First-principles data

When an isolated sheet of alpha-GeSe (Pnma, no. 62) (2L) is calculated with HSE06@PBE, the EA is 3.30 eV. Experimentally, GeSe (Pnma) has an electron affinity of 4.27 eV (ionisation energy less the band gap).

We ran r2SCAN meta-GGA on a neutral Se vacancy (4-fold site) in GaTa4Se8 (F-43m) (26-atom cell, from the pure elements) and found that its energy of formation is 2.94 eV.

We ran DFT (PBEsol) on Hf4ZrTi2IrSi8 (Pm) and found that its volume is 15.8 Å³ per atom.

When an isolated sheet of BN (P-6m2, no. 187) (4L) is calculated with rev-vdW-DF2 (remark: doubtful), the EA is 1.74 eV. Measurements on BN (cubic, F-43m) find an electron affinity of -0.3 eV.

We ran DFT-LDA on a CaMnBi2(100) slab (P4/nmm, no. 129) (film 4.6 angstroms in thickness) (remark: not the ground state; doubtful: it includes the strain energy of another functional's geometry) and found that its surface energy is 0.66 J m⁻².

When a sheet of SnPtS4 (P2/m) (1 layer) is calculated with rev-vdW-DF2, the EA is 5.07 eV.

We ran r2SCAN meta-GGA on oxygen incorporated on the fluorine sublattice (1-fold site) in a sheet of VF4 (12.5% O doping) and found that its calculated largest eigenvalue gap in the neighborhood of the Fermi level is 1.526 eV and its calculated HOMO-LUMO energy gap ΔE_HL is 0.850 eV.

When A-Gd2O3 is calculated with DFT (PBE), the calculated band gap E_g is 2.94 eV. As measured, Gd2O3 (Ia-3) has a band gap of 5.6 eV.

When a PtAgCu2(110) slab (Pmm2, no. 25) (film 8.8 angstroms in thickness) is calculated with DFT-LDA (remark: doubtful), the density of electronic states g(E) within roughly 0.2 eV on either side of the Fermi level is 0.409 states/eV per atom.

We ran PBEsol+D3 on a LaAuO2(11-20) slab (R-3m, no. 166) (film 3.9 angstroms in thickness) and found that its calculated band gap E_g is 3.13 eV.

When CoNiGeSi (Pmc21, no. 26) is calculated with SevenNet-0 (machine-learned potential), the volume is 12.7 Å³ per atom.

We ran DFT-LDA on a Mo3Ag2(100) slab (C2/m, no. 12) (film 20.4 angstroms in thickness) and found that its workfunction is 4.37 eV.

When a GaSe(11-20) slab (P63/mmc, no. 194) (film 5.8 angstroms in thickness) is calculated with AM05 (remark: doubtful: it includes the strain energy of another functional's geometry), the surface energy is 0.46 J m⁻².

When a ZrTiSi2(100) slab (Pmn21, no. 31) (film 3.7 angstroms in thickness) is calculated with PET-OMAD-S (machine-learned potential), the surface energy is 2.09 J m⁻².

We ran DFT (PBEsol) on silicon incorporated on the aluminum sublattice (next to 12 Al) in ZnAl2 (P-3m1, no. 164) (sublattice concentration 1/16) and found that its length of lattice vector a is 2.839 Å, its c lattice constant is 13.30 Å, its mean distance between the dopant and its 12 nearest neighbours is 2.813 Å and its per-atom volume change ΔV/V_0 is -0.674 %.

When a hexagonal CdTe(11-20) slab (film 6.9 angstroms in thickness) is calculated with SCAN (remark: doubtful: it includes the strain energy of another functional's geometry), the surface energy is 0.25 J m⁻².

We ran optB86b-vdW on zinc-blende SiGe (F-43m) and found that its calculated band gap E_g is 0.63 eV. In the lab, Si0.5Ge0.5 (alloy, amorphous) shows an optical gap of 1.45 eV (film, hydrogenated a-Si,Ge:H, about 50 at.% Ge, glow discharge, Tauc plot).

We ran DFT (PBEsol) on corundum-type Ti2O3 (R-3c, no. 167) and found that its volume is 10.1 Å³ per atom. Experiment gives it a volume of 10.53 Å³/atom (diffraction).

We ran r²SCAN+rVV10 on a sheet of GeBi2Te4 (R3m) (1 layer) (remark: doubtful) and found that its EA is 4.74 eV.

When MgLiSn (F-43m, no. 216) is calculated with SevenNet-0 (machine-learned potential), the volume is 22.2 Å³ per atom.

When an In4AlP3As2(11-20) slab (R3m, no. 160) (film 8.2 angstroms in thickness) is calculated with DFT-LDA, the calculated band gap E_g is 1.15 eV.

We ran DFT (PBE) on a BaLiTeF(100) slab (P4/nmm, no. 129) (film 8.9 angstroms in thickness) and found that its IP is 3.85 eV.

We ran WC on a CsBaI3(010) slab (Pnma, no. 62) (film 10.5 angstroms in thickness) and found that its EA is 1.54 eV.

We ran rVV10 on a neutral sulfur vacancy (site 2 of 2) in NiGaS2Br2 (Pmm2, no. 25) (24-atom cell, μ_i = μ_i(pure element)) and found that its energy of formation is 0.94 eV.